GFN1-xTB (tight binding) gives W2TiS5Te [Cm] (remark: doubtful: the gap is so narrow that the bands may be crossed or inverted) a computed smallest direct gap of 0.243 eV.
Experimentally, unstrained Zr2Si (I4/mcm) has a volume of 19.39 Å³/atom (diffraction). PBEsol gives Zr$_{2}$Si (dizirconium silicide) [I4/mcm] (-0.8% isotropic strain within the (001) plane) a volume of 19 Å³/atom.
PBEsol gives Rb$_{4}$AuBr$_{2}$Cl [P2/m] (remark: doubtful) a mean electron effective mass of 0.61 m_e.
HSE06 predicts that NaAlPH [P6$_{3}$mc] has a lattice constant a of 3.854 Å, a lattice constant c of 10.83 Å, a density of 1.954 g/cm³ and a mean distance to the nearest neighbour of 2.023 Å.
PET-MAD-S 1.6 (machine-learned potential) gives MgAg$_{2}$GeSe$_{4}$ [I$\bar{4}$] (under uniaxial strain of +0.8% in the [100] direction) (remark: without LO-TO splitting) a highest zone-center phonon frequency of 284 cm-1.
As measured, BaO2 (I4/mmm) has a formation enthalpy of -628 kJ/mol, or -2.17 eV/atom. LDA gives BaO$_{2}$ (barium peroxide) [Immm] a formation energy of -2.2 eV/atom.
HSE06 gives BaLa2SnO6 [R3] a density of 6.208 g/cm³, a mean distance to the nearest neighbour of 2.199 Å, a lattice constant a of 6.072 Å, a lattice constant c of 15.83 Å and a mean distance from the Ba site to its 6 nearest neighbours of 2.717 Å.
r2SCAN gives CaIr2Ge2 [Fmmm] a volume of 18 Å³/atom.
AM05 predicts that WNi3Cu2 [P4/mmm] (on the lattice of WNi3Zn2) has a density of states within about 0.2 eV of the Fermi level of 0.852 states/eV per atom.
r2SCAN gives Sn$_{2}$SiGe$_{5}$ [Cm] (+1% isotropic strain within the (001) plane) (remark: doubtful: the gap is so narrow that the bands may be crossed or inverted) a computed smallest direct gap of 0.037 eV.
HSE06 gives LiSc2TaO6 [R3] (+1.5% biaxial strain in the (0001) plane) a computed band gap of 5.9 eV.
HSE06 predicts that CaGeTe2 [R-3m] (at 3 GPa) has a computed band gap of 2.1 eV.
PBEsol+SOC predicts that ZrAlGa2 [P4/mmm] has a density of states within about 0.2 eV of the Fermi level of 0.455 states/eV per atom and a mean Fermi velocity of 7.026 10⁵ m/s.
PBEsol predicts that Mo$_{2}$AsP [Pmn2$_{1}$] has a lowest optical phonon at the zone centre (negative if imaginary) of 139.8 cm⁻¹, an electron-phonon coupling constant λ of 0.429 and an electrons' mean free path at 300 K of 3.837 nm.
rMS-RPBEl predicts that TaTiN2 [P-62m] has a formation energy of -1.1 eV/atom.
TASK predicts that YScGaN$_{3}$ [P3m1] (under uniaxial strain of +0.5% in the [1$\bar{1}$00] direction) has a computed smallest direct gap of 2.691 eV.
HLE16 predicts that Al4P3As [I-42m] has a mean electronic relative permittivity of 6.891 and a long-wavelength refractive index (mean over directions) of 2.625.
HSE06 predicts that BaNiZnH$_{6}$ [P$\bar{6}$m2] has a computed band gap of 0.0 eV.
PBEsol predicts that ScInAl$_{2}$N$_{4}$ [I$\bar{4}$] (remark: without LO-TO splitting) has a highest zone-center phonon frequency of 673 cm-1.
r2SCAN predicts that MgZn$_{4}$Se$_{2}$Te$_{3}$ [I$\bar{4}$m2] has a hole mass (harmonic mean over directions) of 0.307 m_e.
r2SCAN gives SrInS$_{2}$Cl [C2/m] a mean electron effective mass of 0.35 m_e.
PET-OMAD-S (machine-learned potential) gives Ag2HgSnS2Se2 [Fmm2] a shear modulus (Hill average) of 14.00 GPa, a Young's modulus (Hill average) of 38.67 GPa, a Poisson's ratio (Hill average) of 0.381, a longitudinal speed of sound in a polycrystal of 3.443 km/s, a transverse speed of sound in a polycrystal of 1.509 km/s and an elastic Debye temperature of 172.2 K.
HSE06 gives GaAlPBi [P$\bar{4}$m2] a computed band gap of 0.4 eV.
HISS predicts that W$_{8}$Hg [I4/mmm] (under uniaxial strain of +3.6% in the [001] direction) has a computed band gap of 0.0 eV.
r2SCAN gives Zn$_{2}$AlGa$_{3}$O$_{8}$ [R$\bar{3}$m] (remark: doubtful) a hole mass (harmonic mean over directions) of 1.808 m_e.
TPSSh gives Cs$_{2}$LaBiS$_{4}$ [P2/m] (using the Cs$_{2}$LaBiSe$_{4}$ cell parameters) a computed band gap of 2.4 eV.
mBJ gives PbC2O4 [C2/c] (on the lattice of SnC2O4) a computed smallest direct gap of 4.398 eV.
MACE-MPA-0 (machine-learned potential) gives CsRbHfCl$_{6}$ [F$\bar{4}$3m] a formation energy of -2.1 eV/atom.
PBEsol predicts that TlNbO$_{4}$ [Pnc2] (remark: without LO-TO splitting) has a highest zone-center phonon frequency of 807 cm-1.
HLE16 predicts that Rb$_{2}$LuInI$_{6}$ [Fm$\bar{3}$m] has a mean electronic relative permittivity of 3.137, a long-wavelength refractive index (mean over directions) of 1.771 and a birefringence (extraordinary less ordinary index) of 0.000.
PBEsol gives MgCd3S3Se [P3m1] (at 2 GPa) a lowest optical phonon at the zone centre (negative if imaginary) of 29.73 cm⁻¹.
r2SCAN predicts that CsScW2O8 [P-3m1] has a computed smallest direct gap of 4.690 eV.